First-principles data

r²SCAN run on TlAuS2 [Cmcm] finished: cell volume per atom = 30.3 Å3/atom
r²SCAN with independent particles and HSE06's gap, at long wavelengths run on BiO2 [C2/c], gap: HSE06, wavelength: 589, thickness: 500 finished: independent-particle refractive index in the long-wavelength limit = 2.49, zero-frequency birefringence at the independent-particle level = 0.143
r²SCAN+rVV10 run on RhTi₃Te₅ [R3m, no. 160] finished: max. atomic moment = 0.87 Bohr magnetons, saturation magnetization = 0.00 T, absolute value of the spin polarization at EF = 0.0 %
r²SCAN run on ZrNiH [Cmcm, no. 63] finished: cell volume per atom = 11.4 Å3/atom; vs measured: volume 11.76 Å³/atom (diffraction)
HSE run on NaPH2 [I-4] finished: calculated Eg = 3.40 eV
r²SCAN run on Li₉Mn₄Ge₃O₁₆ [R3, no. 146] finished: max. atomic moment = 3.77 Bohr magnetons, saturation magnetization = 0.71 T, absolute value of the spin polarization at EF = 100 %, energy of the lowest non-ferromagnetic order relative to the ferromagnetic state = 54 meV per magnetic atom
GGA-PBE run on VO(SO4) [P4/n] finished: net magnetization = 0.14 μB/atom
r²SCAN run on φ-AgIn2 [I4/mcm] finished: formation enthalpy = -0.05 eV atom⁻¹
r²SCAN+rVV10 run on LiCaBN₂ [P4/nmm, no. 129] finished: cell volume per atom = 12.4 Å3/atom
HSE run on Mg₂HgF₆ [C2/m, no. 12] finished: cell volume per atom = 13.4 Å3/atom
HSE run on K₅Na₇O₆ [P1, no. 1] finished: calculated minimum direct energy gap = 3.11 eV
r²SCAN run on Mn₅Co₃Sb₄ [P4̄2m, no. 111] finished: calculated Eg = 0.00 eV
GGA-PBE run on potassium chromate(V) [I4̄2m, no. 121] finished: cell volume per atom = 20.6 Å3/atom
r²SCAN run on CaYIr₄Ge₄ [P4/mmm, no. 123] finished: cell volume per atom = 17.7 Å3/atom
GGA-PBE run on bismuth sesquioxide [Iba2, no. 45], compare: structure finished: DFT-PBE atomic volume = 20.23 Å3/atom, energy of formation calculated with the PBE functional = -1.170 eV atom⁻¹; vs measured: Bi2O3 (P-421c): volume 16.91 Å³/atom (diffraction); Bi2O3 (P21/c): formation enthalpy -137.1 kcal/mol, or -1.189 eV/atom (291 K)
an optimally tuned hybrid run on MgF₂·5H₂O [P1̄, no. 2] finished: calculated Eg = 10.64 eV
r²SCAN+rVV10 run on Ta2NiTe3 [C2/m] finished: current spin polarization P (majority minus minority) = 0.0 %
r²SCAN+rVV10 run on BeIn₂At₄ [Fddd, no. 70] finished: formation enthalpy = -0.31 eV atom⁻¹
GGA-PBE run on spinel CuCr₂Se₄ finished: ρ = 5.71 g cm⁻³, energy relative to the most stable decomposition products = -35 meV per atom, cohesive energy per atom = 3.66 eV atom⁻¹, DOS at EF = 0.29 per eV per atom; vs measured: density 5.818 g/cm³ (spinel, ceramic, X-ray density)
r²SCAN run on Zr₅Ge₃Si [P6₃/mcm, no. 193] finished: formation enthalpy = -0.89 eV atom⁻¹
r²SCAN+U run on Ra₂NbWO₆ [Fm3̄m, no. 225] finished: formation enthalpy = -2.87 eV atom⁻¹
r²SCAN+D3 run on BaNiO3-type barium zirconium selenide finished: net magnetization = 0.00 μB/atom
r²SCAN run on Mg2TiO4 [I4/mmm] finished: ρ = 3.77 g cm⁻³, energy relative to the most stable decomposition products = 106 meV per atom; vs measured: Mg2TiO4 (Fd-3m): density 3.52 g/cm³ (293 K)
the RPA on formation and cohesion (on PBEsol's orbitals) run on Tc₄Al₁₁ [P1̄, no. 2] finished: formation energy in the random phase approximation = -0.48 eV atom⁻¹, cohesive energy E_coh from ACFDT-RPA = 4.66 eV atom⁻¹
r²SCAN run on SrLaCrTcO₆ [R3, no. 146] finished: max. atomic moment = 2.27 Bohr magnetons, saturation magnetization = 0.00 T, energy of the lowest non-ferromagnetic order relative to the ferromagnetic state = -175.1 meV per magnetic atom
r²SCAN run on MgCr₃O₆ [R3, no. 146] finished: formation enthalpy = -2.46 eV atom⁻¹
r²SCAN run on NbAl₄C₄ [R3m, no. 160], spin polarization neglected finished: cell volume per atom = 11.3 Å3/atom
HSE run on NaBaN [P6̄2m, no. 189] finished: calculated minimum direct energy gap = 1.43 eV
r²SCAN run on Ba4ZnRuO8 [C2/m] finished: cell volume per atom = 15.6 Å3/atom
r²SCAN+U run on Fr₂CdNiF₆ [Fm3̄m, no. 225] finished: max. atomic moment = 1.77 Bohr magnetons, saturation magnetization = 0.00 T, energy of the lowest non-ferromagnetic order relative to the ferromagnetic state = -2 meV per magnetic atom
r²SCAN+U run on Ba2NiTaO6 [R-3m] (remark: the magnetic order is undecided) finished: max. atomic moment = 1.73 Bohr magnetons, saturation magnetization = 0.08 T, energy of the lowest non-ferromagnetic order relative to the ferromagnetic state = 0.0 meV per magnetic atom
G0W0 from r²SCAN, before the exciton run on CaAlBO4 [Pnma] finished: calculated G0W0 band gap without excitonic effects = 8.23 eV